Simulation summary

At the r2SCAN+rVV10 level, AcN (space group P6₃mc) shows a theoretical E_gap of 0.2 eV.

According to DD-r2SCANH with spin-orbit coupling, Be2SeS (space group P-4m2) has a theoretical E_gap of 3.9 eV.

According to HSE06, In₇PtSe₂₀ (space group P1) has a theoretical E_gap of 1.2 eV.

According to HSE06, LiInO2 (space group I41/amd) has a theoretical E_gap of 3.4 eV. As measured, LiInO2 (I41/amd) has a band gap of 4.0 eV (tetragonal, powder, UV-vis diffuse reflectance).

At the HSE06 level, GaGeO₆Sb (space group P4₂nm) shows a theoretical E_gap of 3.4 eV.

According to HSE06, CuPt-ordered AsGa₂P has a theoretical E_gap of 1.8 eV. In the lab, AsGa2P (alloy, F-43m) shows a band gap of 2.0 eV (300 K).

According to r2SCAN+U, O₆Ti₂W (space group P3̄1m) has a theoretical E_gap of 0.4 eV.

At the HSE06+D3 level, Zn2P2S6 (space group C2/m) shows a theoretical E_gap of 3.3 eV. Experimentally, it has an optical gap of 3.4 eV.

At the r2SCAN level, Fe₂Lu₂NP₂ (space group C2/m) shows a theoretical E_gap of 0.0 eV.

At the HSE06 level, CdO₄₈Sn₁₆Sr₁₅ (space group I4̄2m) shows a theoretical E_gap of 3.5 eV.

According to HSE06, Tl2MgSiSe4 (space group I-42m) has a theoretical E_gap of 1.1 eV.

According to HSE06, K₂O₅Ti₂ (space group C2/m) has a theoretical E_gap of 5.2 eV.

At the HSEsol level, Al₁₅Cu₁₆InS₈Se₂₄ (space group P1) shows a theoretical E_gap of 2.3 eV.

According to HSE06, FHMgO (space group Pnma) has a theoretical E_gap of 6.9 eV.

According to HSE06, Hf₃O₈Sn (space group P2) has a theoretical E_gap of 5.5 eV.

According to HSE06+D3, Na₂Pb₃S₄ (space group C2/m) has a theoretical E_gap of 1.9 eV.